* monoclinic GaSi₃C₃N [Pm, No. 6]: DFT (r2SCAN) volume 10.5 Å3/atom
* orthorhombic Co₂(TeO₃)F₂ [Pnma, No. 62]: r2SCAN+U volume 12.6 Å3/atom [observed: volume = 12.46 Å³/atom (293 K, diffraction)]
* tetragonal CaPr₂Y₂Zn₃ [P4/mmm, No. 123]: DFT (r2SCAN) volume 27.6 Å3/atom
* Y5Cd2Bi [I4/mcm]: DFT (r2SCAN) volume 28.6 Å3/atom
* tetragonal Sr₄La₅C₁₈ [P4/mmm, No. 123]: DFT (r2SCAN) volume 17.7 Å3/atom
* rhombohedral Hf₃ON₃Cl [R3̄m, No. 166]: DFT (r2SCAN) volume 13.9 Å3/atom
* triclinic terbium metaborate (TbB₃O₆) [P1, No. 1]: DFT (r2SCAN) volume 11.4 Å3/atom [observed: TbB3O6 (C2/c): volume = 9.72 Å³/atom (293 K, diffraction)]
* trigonal NiPd₃O₈ [P3̄m1, No. 164]: DFT (r2SCAN) volume 11.4 Å3/atom
* rhombohedral AgCuRh₂O₄ [R3̄m, No. 166]: r2SCAN+U volume 12.2 Å3/atom
* double perovskite barium indium niobate: DFT (r2SCAN) volume 14.3 Å3/atom
* hexagonal ordered Hf₀.₅Zr₀.₅N [P6₃/mmc, No. 194], spin-restricted: DFT (r2SCAN) volume 11.9 Å3/atom
* orthorhombic PbBi₄Ta₂O₁₁Te [Pmc2₁, No. 26]: DFT (r2SCAN) volume 15.7 Å3/atom